How well do first-principles methods describe LaRhAl4Si2 (P4/mmm)?

Debye temperature. Calculations give 425.5 K with HSE06, 407.5 K with PET-OMat-S (machine-learned potential), 429.8 K with PBEsol, 432 K with r²SCAN, 450.8 K with PET-MAD-S 1.6 (machine-learned potential) and 408.6 K with PET-OMAD-S (machine-learned potential). In the lab it is 391 K (calorimetric, T^3 term of the heat capacity below 7 K) and 414 K (tetragonal, isostructural to EuRhAl4Si2, single crystal, calorimetric, heat capacity).